First-principles data

* hexagonal Lu$_{2}$GaBiO$_{6}$ [P$\bar{6}$m2]: revTPSS calculated band gap 1.31 eV
* tetragonal Bi$_{2}$YAlO$_{6}$ [P4/mmm]: MACE-MPA-0 (machine-learned potential) volume 13.8 Å³/atom
* orthorhombic Nd$_{2}$CoO$_{4}$ [Fmmm]: r2SCAN (remark: not the ground state) magnetic moment 0.00 μB/atom
* tetragonal Hf$_{2}$N [P4$_{2}$/mnm]: r2SCAN density of states within about 0.2 eV of the Fermi level 0.384 states/eV per atom
* GaSe, sheet, +0.8% biaxial strain in its plane: PBEsol ionization potential 5.84 eV
* In2AlAs3 [I-4m2], -3% uniaxial strain along [110], other dimensions held: r2SCAN calculated band gap 0.87 eV
* PdPb2 [I4/mcm], +1.5% uniaxial strain along [001]: r2SCAN density of states within about 0.2 eV of the Fermi level 0.492 states/eV per atom
* LaFe4Sb12 [Im-3]: PBE (remark: doubtful: the smearing may have much effect on the result) magnetic moment 0.03 μB/atom
* AgGaSSe [Cm], on the lattice of InGaSSe: PBE+D3(BJ) calculated band gap 0.00 eV [experiment: AgGaSSe (alloy, I-42d): band gap 2.33 eV (nanostructure, UV-vis absorption edge extrapolation)]
* hexagonal PdPt$_{5}$ [P$\bar{6}$m2]: r2SCAN (remark: doubtful: it includes the strain energy of another functional's geometry) formation energy 0.05 eV/atom
* HfMoO5 [I4mm]: PBE formation energy -2.43 eV/atom
* alpha-quartz SiO2 [P3221]: GW (G0W0@PBE) calculated band gap 8.70 eV [experiment: band gap 9.0 eV (quartz, approximate)]
* AlB2-type HfB$_{2}$ [P6/mmm], uniaxial strain ε = +0.8% along [0001]: r2SCAN volume 9.9 Å³/atom [experiment: unstrained HfB2 (P6/mmm): volume 9.90 Å³/atom (diffraction)]
* hexagonal CsMnI$_{3}$ [P6$_{3}$/mmc], +3% biaxial strain in (0001), no Poisson relaxation: PBE magnetic moment 0.00 μB/atom
* tetragonal GaBAs$_{2}$ [P$\bar{4}$m2], constrained to the AlBAs$_{2}$ lattice: PBE mean distance to the nearest neighbour 2.238 Å, mean distance from the Ga site to its 4 nearest neighbours 2.422 Å
* orthorhombic SnSSe [I2$_{1}$2$_{1}$2$_{1}$]: PBE+D3(BJ) density 4.500 g/cm³, mean distance to the nearest neighbour 2.473 Å, lattice constant a 5.598 Å, lattice constant b 5.673 Å, lattice constant c 10.68 Å, shortest distance from Sn to another atom 2.433 Å
* trigonal Hg$_{3}$S$_{2}$Se [P31m]: PET-OMat-S (machine-learned potential) volume 28.3 Å³/atom
* Sr2HfNbO6 [I4/m], -0.75% biaxial strain parallel to (100): PET-OMat-S (machine-learned potential) volume 13.6 Å³/atom
* monoclinic AlTaO$_{4}$ [C2/m]: PBE calculated smallest direct gap 4.383 eV
* rock-salt HgTe [Fm$\bar{3}$m], starting from the P3121 structure: rSCAN (remark: doubtful: the cell's symmetry or starting geometry may have kept it from a lower structure) formation energy -0.05 eV/atom [experiment: HgTe (F-43m): formation enthalpy -33.9 kJ/mol (298 K)]
* monoclinic SnSeO$_{4}$ [C2/c]: PBEsol volume 15.2 Å³/atom
* orthorhombic SrSnO$_{3}$ [Imma]: HSE03 calculated band gap 3.20 eV [experiment: SrSnO3 (Pnma): band gap 4.1 eV]
* ZrLi [P4/nmm]: LDA (VWN) density of states within about 0.2 eV of the Fermi level 0.762 states/eV per atom, mean Fermi velocity 2.505 10⁵ m/s
* In4Se3S [P3m1]: rSCAN electron effective mass 0.11 m_e
* trigonal Se [P3$_{1}$21]: PET-OMat-S+D3(BJ) (machine-learned potential) bulk modulus 25 GPa [experiment: bulk modulus 9.1 GPa (hexagonal, 298 K)]
* trigonal CdZnS$_{2}$ [P3m1]: r2SCAN hole mass (harmonic mean over directions) 0.572 m_e
* monoclinic GaAl$_{3}$PSb$_{2}$As [Pm]: LDA volume 24.4 Å³/atom
* monoclinic Zn$_{4}$S$_{3}$Se [Pm]: LDA electron effective mass 0.16 m_e
* rhombohedral HgZnSeTe [R3m]: MACE-MPA-0 (machine-learned potential) (remark: without LO-TO splitting) highest zone-center phonon 119 cm-1
* anatase HfO$_{2}$: LDA calculated smallest direct gap 4.580 eV [experiment: HfO2 (monoclinic, P21/c): smallest direct gap 5.61 eV (powder, 300 K, diffuse reflectance)]
* RbMnBr3 [P63/mmc], no spin: PBE volume 28.7 Å³/atom [experiment: RbMnBr3 (P63/mmc): volume 31.43 Å³/atom (diffraction)]
* HgZn4S5 [R3m]: PBEsol lattice constant a 3.848 Å, lattice constant c 47.66 Å, density 5.073 g/cm³, mean distance to the nearest neighbour 2.336 Å, shortest distance from Zn to its first shell of neighbours 2.304 Å, longest distance from Zn to its first shell of neighbours 2.344 Å